Benchmark for BaSb2S4 (P21/c)

### Volume
| source | value | notes |
|---|---|---|
| measured | 26.58 Å³/atom | diffraction |
| r2SCAN+rVV10 | 26.52 Å³/atom | calculated |